[HSE06 hybrid DFT] orpiment (As2S3) (space group P21/c): calculated band gap = 2.7 eV [experiment: band gap 2.5 eV (monoclinic)]
[HSE06 hybrid DFT] monoclinic Ba2CaI6 (space group P21/c): calculated band gap = 4.5 eV
[HSE06 hybrid DFT] tetragonal AgAlCd2Se4 (space group I-42m): calculated band gap = 1.8 eV
[HSE06 hybrid DFT] Ca2PbO4 (space group Pbam): calculated band gap = 2.8 eV [experiment: band gap 2.94 eV (orthorhombic, powder)]
[HSE06 hybrid DFT] Mg2ZnO3 (space group Imm2): calculated band gap = 4.1 eV
[r2SCAN meta-GGA] monoclinic Ba3IrO6 (space group C2/m): calculated band gap = 0.8 eV
[HSE06 hybrid DFT] tetragonal MgP2Zn2 (space group P-4m2): calculated band gap = 1.5 eV
[HSE06 hybrid DFT] monoclinic N2OTiZn2 (space group P21): calculated band gap = 3.8 eV
[r2SCAN+rVV10] monoclinic AlBrS4Sb2 (space group C2/m): calculated band gap = 1.6 eV
[HSE06 hybrid DFT] CaSiAs2 (space group I-42d): calculated band gap = 1.5 eV
[HSE06 hybrid DFT] tetragonal BeCdGe2N4 (space group I-4): calculated band gap = 3.0 eV
[r2SCAN+U] RbCuO2 (space group Cmcm): calculated band gap = 1.5 eV